At the PBEsol level, W3MoO12 (space group #25) ((001) biaxial strain, ε = +0.8%) shows a computed Eg (direct) of 0.340 eV. At the PBE level, InGaAlP3 (space group P3m1) (+1% biaxial strain in the (10-10) plane) shows a ΔE vs. the undeformed cell of 1.915 meV/atom and an avg. in-plane stress (+ = tension) of 1.396 GPa. According to PET-OMAD-S (machine-learned potential), W2Ag (space group #69) (ε_[100] = +1.5%, uniaxial) has a ΔE vs. the undeformed cell of 1.956 meV/atom and a uniaxial stress σ (positive in tension) of 2.604 GPa. Experimentally, WO2 (P21/c) has a density of 11.05 g/cm³ and a = 5.557, b = 4.899 Å (single crystal, 104 K, synchrotron single-crystal X-ray diffraction, on the paper's own axes). According to PBE, WO2 (space group P21/c) has a ρ of 11.73 g/cm3, a mean nearest-neighbour distance of 2.038 Å, a lattice parameter along the a axis of 4.845 Å, a b lattice parameter of 4.560 Å, a cell parameter along the c axis of 5.743 Å and a β (conventional cell) of 105.5 °. According to r2SCAN+rVV10, WMoS4 (space group #51) (P = 1 GPa) has a cell volume per atom of 17.7 Å³/atom. According to PBEsol, Cd2Sc2AlGaO8 (space group #6) has a computed band gap Eg of 1.99 eV. At the LDA level, Ga5Al3N3As5 (space group #156) shows a ΔHf of -0.33 eV/atom. At the PBE level, Ge3Si (space group #8) (sheared by +2.25% between the [001] and [010] axes) (remark: doubtful: the gap is so narrow that the bands may be crossed or inverted) shows a computed band gap Eg of 0.12 eV. According to PBEsol, Ge3Si3N8 (space group #5) ((001) biaxial strain, ε = -1.6%) has a me* of 0.42 m_e. According to PBEsol+U, Mg2CdZnO4 (space group Imm2) (remark: doubtful: it includes the strain energy of another functional's geometry) has a total energy minus that of the P4mm configuration in which 29% of pairs are unlike of -6.208 meV/atom. At the r²SCAN level, Co4GeSi3 (space group #146) ((0001) biaxial strain, ε = +1%) shows a lattice parameter along the a axis of 6.317 Å, a cell parameter along the c axis of 7.658 Å, a ρ of 7.392 g/cm3, a mean nearest-neighbour distance of 2.310 Å, a distance from cobalt to the closest atom in its first coordination shell of 2.303 Å and a d_max from Co to its first coordination shell of 2.770 Å. When Ag2S (β) is measured, the hole mass is 0.23 m_e. At the PBE+D3 level, silver(I) sulfide (space group #224) (remark: doubtful) shows a harmonic average of the effective mass of holes over crystal directions of 0.612 m_e, a Voigt–Reuss–Hill shear modulus of 2.69 GPa, a Hill-averaged Young's modulus of 7.94 GPa, a stiffness matrix element C11 of 57.12 GPa and a stiffness matrix element C12 of 54.54 GPa.